PBE+D3(BJ) run on ordered W0.5Mo0.5S1.25Te0.75 (Cm, #8), +0.75% biaxial strain in the (010) plane finished: reciprocal of the direction-averaged inverse hole effective mass = 1.209 mₑ, strain energy = 0.742 meV atom⁻¹, mean in-plane stress (negative in compression) = 0.885 GPa
r2SCAN run on SiO2 (Cc, #9) finished: computed smallest valence-to-conduction band gap at the same k-point = 6.290 eV; vs experiment: SiO2 (P42/mnm): optical gap = 8.75 eV (single crystal, 290 K, optical absorption threshold)